DFT results

## zinc-blende NbN in F-43m
GGA-PBE results
average volume per atom: 14 Å^3/atom
measured: NbN (Fm-3m): volume = 10.50 Å³/atom (diffraction)

## Ba2PbTi3O9 in Cmm2
PBE+U results
remark: doubtful: this method may have relaxed the cell to another structure than the given one
average volume per atom: 13 Å^3/atom

## TaBiBa2O6 in P4/mmm, #123
PET-OMat-S (machine-learned potential) results
average volume per atom: 16 Å^3/atom

## barium iron niobate (Ba2FeNbO6) in P4/mmm, #123, biaxial ε_∥ = -1.5%, (001) plane
CHGNet 0.3.0 (machine-learned potential) results
average volume per atom: 14 Å^3/atom